First-principles data

CaNiO3 (Cmcm) by r²SCAN, at 300 K with vibrations => r2SCAN volume at 300 K including vibrational effects 10.08 A^3/atom
Mn3B4 (Immm) by r²SCAN, at 300 K with vibrations => r2SCAN volume at 300 K including vibrational effects 8.23 A^3/atom; vs experiment: volume 8.24 Å³/atom (diffraction)